Simulation summary

NbVGeC (P63mc, no. 186) was studied in r²SCAN, where its bulk modulus K equals 198 GPa. AuScS2 (R-3m, no. 166) was studied in r²SCAN, where its E_form equals -1.4 eV atom⁻¹. Within r²SCAN, BaAg2Zn3 (Cmcm, no. 63) is found to have an unscreened plasma frequency ω_p from the r²SCAN functional of 4.35 eV, a 300 K resistivity of 8-nm-wide square nanowires calculated with the r²SCAN functional of 50.6 μΩ·cm, a ρ_ph(77 K) from Ziman's formula with r2SCAN of 8.03 μΩ·cm, a Drude scattering time τ at 300 K of 6.97 fs, a phonon-limited (1/ρ)(dρ/dT) at T = 300 K from r2SCAN of 0.343 % per K and a resistivity anisotropy ρ_max/ρ_min (r2SCAN) of 1.20. When OsP4 (r (CdP4 type), P21/c) is measured, the density is 6.78 g/cm³ (298 K, X-ray density). osmium tetraphosphide (P21/c, no. 14) was studied in r²SCAN, where its ρ equals 6.57 g/cm3, its energy above the convex hull of competing phases equals 12 meV atom⁻¹ and its cohesive energy E_c equals 4.78 eV atom⁻¹. Within vdW-DF-cx, HfAs2 (Pnma) is found to have an E_form of -0.8 eV atom⁻¹. Within r²SCAN+rVV10, ThNF (R-3m) is found to have a magnetization M of 0.0 μB/atom. In experiments on CaWO4 (I41/a), the size of the birefringence is 0.016 (scheelite, at 589 nm, natural) and the refractive index is 1.92 (tetragonal, anisotropic). Within r²SCAN+U, of the electrons alone, at long wavelengths, scheelite calcium wolframate is found to have a birefringence magnitude of 0.012 and an optical index n of 1.898. A (210) slab of SrCaPb (Pnma, no. 62) was studied in r²SCAN, where its E_surf equals 0.7 J/m^2. The (201) surface of Er2Ni2Sn (P4/mbm) (no spin) was studied in r²SCAN, where its workfunction equals 3.8 eV. The (100) surface of Cs2AgBiCl6 double perovskite (Fm-3m) was studied in r²SCAN+rVV10, where its E_surf equals 0.3 J/m^2. cryolite-type potassium hexafluoroyttrate (P21/c, no. 14) was studied in r²SCAN0, where its total (electronic + ionic) dielectric constant equals 10. When BiNbO4 (Pnna) is measured, the volume is 13.83 Å³/atom (diffraction). orthorhombic bismuth orthoniobate was studied in r²SCAN, where its cell volume per atom equals 14 A^3/atom. Sc4IrIn3 (P4/mmm, no. 123) was studied in r²SCAN+rVV10 (remark: the magnetic order is undecided), where its highest magnetic moment on any atom equals 0.40 Bohr magnetons, its magnetisation μ_0M equals 0.07 T, its absolute value of the spin polarization at E_F equals 25 % and its energy of the lowest non-ferromagnetic order relative to the ferromagnetic state equals -1 meV per magnetic atom. Ti3GaN (Pm-3m, no. 221) was studied in r²SCAN, where its cell volume per atom equals 14 A^3/atom. Cu2ZnSiSeS3 (P1, no. 1) (temperature: 300) was studied in r²SCAN, where its largest principal value of the r2SCAN BTE lattice thermal conductivity tensor at 300 K equals 5.55 W/m·K, its direction-averaged phonon thermal conductivity of the isotopically pure crystal at 300 K from the Boltzmann transport equation with r2SCAN equals 5.42 W/m·K, its τ_4ph⁻¹/τ_tot⁻¹ for heat-carrying modes (r2SCAN-BTE, T = 300 K) equals 10.5 %, its Λ at κ_cum/κ_L = 0.5 (r2SCAN phonon BTE, 300 K) equals 133.0 nm, its κ_L along a at 300 K (BTE, r2SCAN) equals 5.25 W/m·K and its r2SCAN lattice thermal conductivity κ_L in the b direction at 300 K from the phonon Boltzmann equation equals 5.46 W/m·K. Within HSEsol, Pb3TiO5 (P21, no. 4) is found to have an E_form of -1.8 eV atom⁻¹. Sc2NiS (Cmcm, no. 63) was studied in r²SCAN+rVV10, where its bulk modulus K equals 107 GPa. Ti2NbZn (Fm-3m, no. 225) was studied in r²SCAN+rVV10, where its ρ equals 6.55 g/cm3, its energy above the convex hull of competing phases equals 87 meV atom⁻¹, its cohesive energy E_c equals 4.62 eV atom⁻¹ and its electronic density of states at the Fermi level N(E_F) equals 1.00 per eV per atom. Within r²SCANh, anti-Ruddlesden–Popper Ca4As2O (I4/mmm) is found to have a high-frequency dielectric constant of 6.57, a lowest optical phonon frequency ω_opt(Γ) of 108 cm^-1 and a highest Γ-point phonon frequency including LO–TO splitting of 476 cm^-1. Sc2GeTe4 (R-3m, no. 166) (temperature: 600, bands: hse06, carriers: holes, doping: 19) was studied in AMSET without the carriers' screening of phonons (r²SCAN's bands fitted to HSE06's, with spin-orbit coupling), where its AMSET thermopower at 600 K for 10¹⁹ cm⁻³ hole doping equals 361 μV/K, its maximum p-type power factor at 600 K from AMSET equals 9.2 μW/(cm K²), its maximum p-type power factor along the best axis at 600 K from AMSET equals 13.6 μW/(cm K²), its thermoelectric power factor (PF) anisotropy ratio, best/worst axis, with hole doping optimized for the best axis (AMSET, T = 600 K) equals 14.7 and its figure of merit zT at 600 K and optimal hole doping, using an assumed value of κ_l equals 0.42. zirconium pentatelluride (Cmcm, no. 63) was studied in r²SCAN, where its transport spin polarization (negative if minority spins dominate) equals 0.00 %, its smallest principal value of the plasma frequency tensor equals 0.15 eV, its largest principal value of the plasma frequency tensor equals 0.94 eV, its ρ × λ equals 459.8 10⁻¹⁶ Ω m², its ρ_0λ along the optimal transport axis equals 291.4 10⁻¹⁶ Ω m² and its √⟨v_F²⟩ equals 4.33 10⁵ m/s. Within r²SCAN, MgMnTe2 (P-4m2) (remark: without scattering by spins) is found to have a κ_L along a at 300 K (BTE, r2SCAN) of 12.20 W/m·K, a r2SCAN lattice thermal conductivity κ_L in the b direction at 300 K from the phonon Boltzmann equation of 12.20 W/m·K, a c-axis lattice thermal conductivity at 300 K from the Boltzmann transport equation with r2SCAN of 13.13 W/m·K, a direction-averaged phonon thermal conductivity of the isotopically pure crystal at 300 K from the Boltzmann transport equation with r2SCAN of 12.91 W/m·K and a largest principal value of the r2SCAN BTE lattice thermal conductivity tensor at 300 K of 13.13 W/m·K. Within HSE, Ca2AsI (R-3m) is found to have a κ_ph(300 K) along a from HSE06 Boltzmann transport calculations of 2.11 W/m·K, a HSE06 phonon thermal conductivity in the b direction at 300 K from Boltzmann transport theory of 2.11 W/m·K, a lattice part of the thermal conductivity parallel to c at 300 K (Boltzmann transport theory, HSE06 hybrid DFT) of 1.02 W/m·K, a phonon mean free path at which the normalized cumulative κ_L reaches 0.5 (BTE with HSE06, T = 300 K) of 6.0 nm, an average isotopically pure lattice thermal conductivity at 300 K (BTE, HSE06) of 1.76 W/m·K and a relative weight of the four-phonon channel in the scattering of phonons that carry heat, from HSE06-based Boltzmann transport at 300 K of 19.0 %. VNi2P3 (Pmc21, no. 26) was studied in r²SCAN, for the best-conducting or the mean polarisation (remark: above a zero of ε1 at 1.30 eV that is too damped to count), where its energy of the first plasmon for the polarisation of highest conductivity or averaged over polarisations equals 21.93 eV.